Simulation summary

Within r²SCAN, the (210) surface of Al<sub>4</sub>TeS<sub>8</sub> [F-43m] is found to have a surface energy of 0.1 J/m2. Within r²SCAN, Tl<sub>2</sub>HgPd [P4<sub>2</sub>/mnm] is found to have a net moment of 0.0 μB/atom. SnCdYSbO<sub>7</sub> [Imma] was studied in HSE, where its calculated least direct gap equals 3.84 eV. CaB2O4 [Pbcn] was studied in r²SCAN, where its density equals 2.71 g/cm³, its energy above competing phases equals 22 meV/atom and its cohesive energy equals 6.60 eV/atom. As measured, it has a density of 2.7 g/cm³ (orthorhombic). The (11-20) surface of BSe [R3m] was studied in r2SCAN+rVV10, where its surface energy equals 1.2 J/m2. Within r²SCAN, V3SiN [Cmcm] is found to have a density of 5.76 g/cm³, an energy above competing phases of 31 meV/atom, a cohesive energy of 5.60 eV/atom and a states at Fermi level of 0.54 per eV per atom. Within phonons alone in r2SCAN, at 300 K, Zr<sub>2</sub>CH<sub>2</sub> [P-3m1] (spin-orbit: if heavy) is found to have a phonon-limited resistivity at 300 K in r2SCAN, with any correction for spin-orbit coupling of 8.04 μΩ cm and a mean free path of electrons at 300 K in r2SCAN, with any correction for spin-orbit coupling of 26.6 nm. Within r2SCAN+rVV10, MgSb2 [Immm] is found to have an energy of formation of -0.1 eV/atom. Bi<sub>3</sub>CaO<sub>6</sub> [R-3] was studied in G₀W₀@r2SCAN, where its narrowing of the bands at the Fermi level by G0W0 from r2SCAN equals -6 %, its occupied bandwidth by G0W0 from r2SCAN equals 5.92 eV and its quasiparticle weight Z at the Fermi level by G0W0 from r2SCAN equals 0.59. Pt2SeS [P42/mcm] was studied in r2SCAN+rVV10, where its net moment equals 0.0 μB/atom. Within r²SCAN, the (10-2) surface of Zr<sub>5</sub>Mg<sub>2</sub>O<sub>12</sub> [P-1] is found to have a surface energy of 1.2 J/m2. HfLu<sub>2</sub>S<sub>5</sub> [Cmcm] was studied in HSE, where its calculated band gap equals 2.8 eV. ordered Ga<sub>0.75</sub>Al<sub>1.25</sub>O<sub>3</sub> [Cm] (temperature: 300) was studied in r²SCAN, where its lattice thermal conductivity along c at 300 K by the Boltzmann equation in r2SCAN equals 15.71 W/(m K). Within r2SCAN, from the optical spectrum, Mg3AlHf12C4N12 [Im-3m] is found to have a plasma energy of the free electrons of 5.04 eV. Ta<sub>7</sub>Cu<sub>6</sub>LuO<sub>22</sub> [P2/c] was studied in r2SCAN+U, where its net moment equals 0.0 μB/atom. Zn<sub>4</sub>GeO<sub>6</sub> [P3] was studied in r²SCAN, where its volume equals 13 Å³/atom. ilmenite-type TiNiO<sub>3</sub> was studied in r²SCAN, where its volume equals 10 Å³/atom. Experiment gives it a volume of 10.11 Å³/atom (diffraction). Within r²SCAN, Mg2AgB3 [P-3m1] is found to have a density of 4.46 g/cm³, an energy above competing phases of 40 meV/atom, a cohesive energy of 4.29 eV/atom and a states at Fermi level of 0.22 per eV per atom. Cu3AgP8 [P21/c] was studied in r²SCAN, where its density equals 4.54 g/cm³, its energy above competing phases equals 16 meV/atom and its cohesive energy equals 3.61 eV/atom. Within r2SCAN+rVV10, CsDySb2Te5 [Pnma] (temperature: 300) is found to have a lattice thermal conductivity along c at 300 K by the Boltzmann equation in r2SCAN of 0.41 W/(m K). AlGaSe<sub>3</sub> [R3m] was studied in r2SCAN+rVV10, where its bulk modulus equals 40 GPa. Within r²SCAN, Nb<sub>2</sub>HfON<sub>4</sub> [Cmc2<sub>1</sub>] is found to have an energy of formation of -1.7 eV/atom. Within r2SCAN+rVV10, SnNiSe [P2<sub>1</sub>3] is found to have a shear modulus of 56 GPa and a Young's modulus of 143 GPa. Within Boltzmann equation in PET-MAD, on a structure that the potential relaxed and DFT didn't, TaCu<sub>2</sub>RbTe<sub>4</sub> [Ama2] (temperature: 300) is found to have a share of the lattice thermal conductivity that is tunnelling between modes at 300 K by the Boltzmann equation in a learned potential of 21.08 %, a share of the heat-carrying phonons' scattering that is by four-phonon collisions at 300 K by the Boltzmann equation in a learned potential of 16.8 %, a free path beyond which half of the heat is carried at 300 K by the Boltzmann equation in a learned potential of 7.0 nm, a lattice thermal conductivity along a at 300 K by the Boltzmann equation in a learned potential of 0.28 W/(m K), a lattice thermal conductivity along b at 300 K by the Boltzmann equation in a learned potential of 0.19 W/(m K) and a lattice thermal conductivity along c at 300 K by the Boltzmann equation in a learned potential of 0.59 W/(m K). ordered MgTe<sub>0.5</sub>S<sub>0.5</sub> [I-42d] (temperature: 300) was studied in Boltzmann equation in PET-MAD, on a structure that the potential relaxed and DFT didn't, where its share of the lattice thermal conductivity that is tunnelling between modes at 300 K by the Boltzmann equation in a learned potential equals 1.24 %, its share of the heat-carrying phonons' scattering that is by four-phonon collisions at 300 K by the Boltzmann equation in a learned potential equals 11.5 %, its free path beyond which half of the heat is carried at 300 K by the Boltzmann equation in a learned potential equals 167.9 nm, its lattice thermal conductivity along a at 300 K by the Boltzmann equation in a learned potential equals 11.31 W/(m K), its lattice thermal conductivity along b at 300 K by the Boltzmann equation in a learned potential equals 11.31 W/(m K) and its lattice thermal conductivity along c at 300 K by the Boltzmann equation in a learned potential equals 10.36 W/(m K). Ba2Hg(BO3)2 [Pbca] was studied in r2SCAN0, where its electronic permittivity equals 2.74, its lowest optical vibration at Γ equals 24 cm⁻¹ and its highest vibration at Γ, with the longitudinal shift equals 1438 cm⁻¹. The (211) surface of Ga<sub>2</sub>ZnSiAs<sub>4</sub> [I-42m] was studied in r²SCAN, where its surface energy equals 0.8 J/m2. Within Boltzmann equation in the hybrid HSE06, ordered In<sub>0.25</sub>Al<sub>0.75</sub>As [P-43m] is found to have a share of the lattice thermal conductivity that is tunnelling between modes at 300 K by the Boltzmann equation in HSE06 of 1.00 %, a ratio of the best direction's lattice thermal conductivity to the worst's at 300 K by the Boltzmann equation in HSE06 of 1.00, a lattice thermal conductivity in its worst direction at 300 K by the Boltzmann equation in HSE06 of 31.31 W/(m K), a mean width of the phonons, as a share of their frequency, at 300 K by the Boltzmann equation in HSE06 of 0.40 %, a mean lattice thermal conductivity at 300 K by the Boltzmann equation in HSE06 of 31.31 W/(m K) and a mean lattice thermal conductivity in HSE06 at 300 K in grains of 20 nm of 4.9 W/(m K). Within r²SCAN, Ti<sub>2</sub>Al<sub>3</sub>SbSiO<sub>13</sub> [P3] is found to have an energy of formation of -2.9 eV/atom. Within Boltzmann equation in r2SCAN, CaKSiS<sub>3</sub> [C2/m] (temperature: 300) is found to have a mean lattice thermal conductivity in r2SCAN at 300 K of 2.07 W/(m K), a lattice thermal conductivity in its worst direction at 300 K by the Boltzmann equation in r2SCAN of 1.42 W/(m K), a ratio of the best direction's lattice thermal conductivity to the worst's at 300 K by the Boltzmann equation in r2SCAN of 1.76, a mean width of the phonons, as a share of their frequency, at 300 K by the Boltzmann equation in r2SCAN of 1.99 % and a share of the lattice thermal conductivity that is tunnelling between modes at 300 K by the Boltzmann equation in r2SCAN of 10.60 %. BeSiB<sub>2</sub>P<sub>4</sub> [I-4] was studied in r²SCAN, where its net moment equals 0.0 μB/atom. Within r²SCAN, Cu<sub>3</sub>H<sub>2</sub> [R-3c] is found to have a bulk modulus of 150 GPa.